At the PET-OMAD-S (machine-learned potential) level, Sc<sub>2</sub>InAl<sub>2</sub>N<sub>5</sub> in C2/m shows an enthalpy of formation of -1.25 eV atom⁻¹.
According to LAK, BaOsRuO<sub>6</sub> in P312 (remark: doubtful: it includes the strain energy of another functional's geometry) has an enthalpy of formation of -1.71 eV atom⁻¹.
According to optB88-vdW, VPd<sub>6</sub>In in P4/mmm (remark: doubtful: it includes the strain energy of another functional's geometry) has an enthalpy of formation of -0.35 eV atom⁻¹.
According to MS2, Mg<sub>2</sub>NiAu in Fm-3m has an enthalpy of formation of -0.31 eV atom⁻¹.
According to LDA, CaCl<sub>2</sub> in Pbcn has an enthalpy of formation of -2.63 eV atom⁻¹. When CaCl2 (Pnnm) is measured, the formation enthalpy is -795.1 kJ/mol, or -2.747 eV/atom (298 K, Kubaschewski thermochemical tables).
According to HSE06, LaNiZnSi in R3m has an enthalpy of formation of -0.55 eV atom⁻¹.
According to LDA, LaPdGa in C2/m (remark: doubtful: it includes the strain energy of another functional's geometry) has an enthalpy of formation of -0.78 eV atom⁻¹.
According to r2SCAN, Na2Mg2PSb in P4mm has an enthalpy of formation of -0.68 eV atom⁻¹.